Formula & Symmetry & Case & Method & Remark & Highest phonon wavenumber at q = 0 (without LO–TO splitting) [cm^-1] & measured \\
\hline
hcp hafnium metal & - & +1% equibiaxial strain in (10$\bar{1}$0), other strain components zero & PET-MAD-S 1.6 (machine-learned potential) & without LO-TO splitting & 100 & - \\
ScNbSe$_{4}$ & C2/m & - & PBEsol & without LO-TO splitting & 306 & - \\
Ba3As2O8 & R-3m & - & PBEsol & without LO-TO splitting & 812 & - \\
HgInPSe & R3m & - & PBEsol & without LO-TO splitting & 300 & - \\
HgZn3S3Te & P3m1 & - & PBEsol & without LO-TO splitting & 321 & - \\
CdZnSeTe & P3m1 & - & PET-OMat-S (machine-learned potential) & without LO-TO splitting & 207 & - \\
Ti$_{2}$CSi & P6$_{3}$/mmc & (0001)-plane biaxial strain: +0.5% & PET-MAD-S 1.6 (machine-learned potential) & without LO-TO splitting & 586 & - \\
Ba$_{2}$CaSbBr$_{2}$Cl & P4/mmm & constrained to the Sr$_{2}$CaSbBr$_{2}$Cl lattice & HISS & without LO-TO splitting & 189 & - \\
Ba$_{2}$CuAuO$_{4}$ & P4/mmm & -3% equibiaxial strain in (100), other strain components zero & SevenNet-0 (machine-learned potential) & without LO-TO splitting & 623 & - \\
Li2SnO3 & Cmmm & - & optB86b-vdW & without LO-TO splitting & 609 & - \\
Ga$_{3}$BP$_{4}$ & P$\bar{4}$m2 & - & MACE-MPA-0 (machine-learned potential) & without LO-TO splitting & 506 & - \\
TaNi & Cmcm & - & HSE12s & without LO-TO splitting & 290 & - \\
In$_{2}$Al$_{3}$As$_{3}$Sb$_{2}$ & Imm2 & - & r2SCAN & without LO-TO splitting & 354 & - \\
BSb & P42/mnm & - & PBEsol & without LO-TO splitting & 662 & - \\
TiTe2 & R3m & - & HSE06+D3(BJ) & without LO-TO splitting & 311 & - \\
CrN (chromium(III) nitride) & P$\bar{6}$2m & - & HSE06 & without LO-TO splitting & 691 & CrN (Fm-3m): highest zone-centre phonon 403 cm⁻¹ (film, 300 K, far-infrared ellipsometry) \\
ordered SiS$_{0.5}$Te$_{1.5}$ & Cm & - & rVV10 & without LO-TO splitting & 484 & - \\
HfTiMoNi & P4mm & - & PET-OMat-S (machine-learned potential) & without LO-TO splitting & 264 & - \\
CuAg$_{8}$ & I4/mmm & - & PBEsol & without LO-TO splitting & 169 & - \\
Ba2MnTeO6 & Fm-3m & -1.5% biaxial strain in the (001) plane & r2SCAN & not the ground state; without LO-TO splitting & 672 & - \\
SnZnSeTe & P63mc & - & rVV10 & without LO-TO splitting & 207 & - \\
GaAl$_{4}$N$_{2}$Sb$_{3}$ & I$\bar{4}$m2 & - & r2SCAN & without LO-TO splitting & 499 & - \\
antifluorite dilithium telluride & - & (001)-plane biaxial strain: -1% & LC-ωPBE & without LO-TO splitting & 329 & - \\
NbV$_{2}$Si$_{6}$ & C222 & - & PET-MAD-S 1.6 (machine-learned potential) & without LO-TO splitting & 438 & - \\